Simulation summary

[LDA] InBN2 (I-42d): calculated bandgap = 1.95 eV
[optB88-vdW] HfBiTe (R-3m) (remark: doubtful: it includes the strain energy of another functional's geometry): E_f = -0.38 eV/atom
[HSE06] LiCaSi2 (Pnma, orthorhombic), magnesium at the lithium position, 12.5% Mg doping: density of states within about 0.4 eV of the Fermi energy = 0.206 states/eV per atom
[r²SCAN] W4Mo2C3 (Cm, monoclinic), neutral missing carbon atom (site 1 of 2), 27-site supercell: density of states within about 0.4 eV of the Fermi energy = 0.499 states/eV per atom
[PBEsol] Al2PAs(1 0 0) surface (Pmn2_1, orthorhombic), 7.9 Å thick film: calculated bandgap = 1.69 eV
[SevenNet-0 (machine-learned potential)] ilmenite CdSnO3 (R-3): E_f = -1.47 eV/atom
[LDA] Fe7Co2 (P-3m1, trigonal): density of states within about 0.2 eV of the Fermi energy = 0.863 states/eV per atom, spin polarisation of the electronic states near the Fermi level = 8.04 %, maximum local spin moment = 2.435 μB
[PET-OMAD-S (machine-learned potential)] HfNiGe2(1 0 0) surface (Pmn2_1, orthorhombic), 7.8 Å thick film: γ_surf = 1.43 J m⁻²
[r²SCAN] HfTiSi(10-10) surface (P-62m, hexagonal), 6.0 Å thick film: average nearest-neighbor distance ⟨d_NN⟩ = 2.623 Å, slab thickness d between the centres of the outermost atoms = 4.560 Å, shortest interatomic distance = 2.524 Å
[HSE06] HfZrMo2O10 (P-1, triclinic) (remark: doubtful: it relaxed to a cell whose proportions differ from the given one's by over 8%): calculated bandgap = 3.66 eV
[r²SCAN] Hf3Zr4N7 (R3, rhombohedral), carbon at the nitrogen position (site 2 of 3), 1/14 substitution: energy of substitution = 1.26 eV
[r²SCAN] LuSn2(0 0 1) surface (Cmcm, orthorhombic), 8.5 Å thick film: γ_surf = 0.92 J m⁻²
[HSE06+D3] Bi2OS2 (P4/nmm, tetragonal), antimony at the bismuth position (4-fold site), 5% Sb doping (remark: doubtful: differences from other cells or methods may come from unequal k-meshes, smearings or other settings): calculated largest energy gap near the Fermi level = 1.321 eV, calculated E_gap (HOMO-LUMO) = 1.321 eV; vs experimental value: undoped Bi2OS2 (tetragonal layered, CeOBiS2 type, P4/nmm): band gap 0.99 eV (powder, diffuse reflectance)
[HSE06] ZrNi5As (P4/mmm, tetragonal): density of states within about 0.4 eV of the Fermi energy = 0.310 states/eV per atom
[r2SCAN+SOC] Ta2WN3(11-20) surface (P-6m2, hexagonal), 7.3 Å thick film (remark: doubtful: it includes the strain energy of another functional's geometry): γ_surf = 2.68 J m⁻²
[HSE12] Rb2Ag2GeS4 (C2/c, monoclinic), arsenic at the sulfur position (site 2 of 2), 1/16 substitution (remark: doubtful): calculated largest energy gap near the Fermi level = 1.573 eV
[PBEsol+SOC] ScZrGa4 (Imm2, orthorhombic), tantalum at the scandium position, 25% Ta doping: density of states within about 0.4 eV of the Fermi energy = 0.326 states/eV per atom
[r²SCAN] WMoS2Se2 (C2/m), sheet, 1 layer (remark: doubtful): ionization potential = 5.37 eV
[PBEsol] Ag8InGaSn2Sb4 (Fmm2, orthorhombic) (remark: doubtful: the cell and its end members may not have kept one structure): energy relative to the composition-weighted average of Ag4InSnSb2 and Ag4GaSnSb2 in their Pmm2 forms = 2.426 meV per atom
[optB88-vdW] Sr2As (I4/mmm), (100) surface, 9.5 Å film: electron work function = 2.38 eV
[r2SCAN+D3(BJ)] MgLuAlO4(11-20) surface (R3m, rhombohedral), 8.4 Å thick film: calculated bandgap = 3.86 eV
[r2SCAN+rVV10] Ge2Sn2Se3Te (Amm2, orthorhombic): E_f = -0.21 eV/atom
[r²SCAN] PtNi2CuAl2(1 1 0) surface (P4mm, tetragonal), 8.2 Å thick film: electron work function = 4.95 eV
[WC] Ba2Fe2OS2F2 (I4/mmm, tetragonal), neutral missing sulfur atom, 36-site supercell: density of states within about 0.4 eV of the Fermi energy = 0.277 states/eV per atom, spin polarisation of the electronic states near the Fermi level = -83.17 %, net spin magnetisation per cell = 30 μB, maximum local spin moment = 3.347 μB
[SG4] ScSiSe3, atomically thin sheet: conduction band minimum below the vacuum level = 4.81 eV
[LDA] CoWP2(11-20) surface (P6_3/mmc, hexagonal), 6.5 Å thick film: γ_surf = 2.80 J m⁻²
[PBEsol] Ba2MgBi2 (Cmc21), (110) surface, 14.4 Å film: γ_surf = 0.67 J m⁻²
[PET-OMat-S (machine-learned potential)] SnGe2Se2Te(1 0 0) surface (Cmc2_1, orthorhombic), 8.7 Å thick film: γ_surf = 0.11 J m⁻²
[PET-OMat-S (machine-learned potential)] galena (PbS), erbium at the lead position, 1/16 substitution: energy of substitution = -3.26 eV
[r²SCAN] CaRhFeAs2 (F222, orthorhombic): density of states within about 0.4 eV of the Fermi energy = 0.476 states/eV per atom
[rVV10] Cr2Se2ClI (Pmm2, orthorhombic), atomically thin sheet, 2L: calculated bandgap = 0.00 eV
[r²SCAN] SrPtWO6(11-20) surface (P312, trigonal), 5.2 Å thick film (remark: doubtful: a missing or small moment may come from starting with too little spin, or none): γ_surf = 0.92 J m⁻²